MgCd2SnO4 [Amm2], -1% uniaxial strain along [010] | r2SCAN+D3(BJ) | atomic volume: 14.8 Å^3/atom
rhombohedral Zn2SnSiO6 [R3], (0001)-plane biaxial strain: +1.2% | rigid-ion Morse (force field) | atomic volume: 10.3 Å^3/atom
rhombohedral Ba2HgGa2O6 [R-3m] | DFT (PBEsol) | atomic volume: 16.9 Å^3/atom
willemite-II silicon nitride, +2% [111] uniaxial strain | DFT (PBEsol) | atomic volume: 9.7 Å^3/atom [measured: unstrained Si3N4 (P63/m): volume = 10.39 Å³/atom (150 K, diffraction)]
Nb5As4 [I4/m] | PET-OMAD-S (machine-learned potential) | atomic volume: 18.4 Å^3/atom
SrHfO3 [R3m], at 5 GPa | SevenNet-l3i5 (machine-learned potential) (remark: doubtful) | atomic volume: 13.8 Å^3/atom
C14 Laves phase NbFe2 [P63/mmc] | SevenNet-0 (machine-learned potential) | atomic volume: 13.0 Å^3/atom
WVS2Se2 [P3m1] | PBE+D3(BJ) | atomic volume: 18.2 Å^3/atom
hexagonal Cs2Zn2Cl3Br3 [P-6m2], (10-10)-plane biaxial strain: +2.4% | PET-OMat-S (machine-learned potential) | atomic volume: 33.2 Å^3/atom
orthorhombic CdZnSSe [Pmm2] | DFT (PBE) | atomic volume: 24.7 Å^3/atom
zinc-blende ZnO, (111)-plane biaxial strain: -1.5% | DFT (PBE) | atomic volume: 12.0 Å^3/atom [measured: unstrained ZnO (P63mc): volume = 11.80 Å³/atom (diffraction)]
tetragonal Sr4TiV2O10 [I4/mmm] | PBE+U | atomic volume: 12.9 Å^3/atom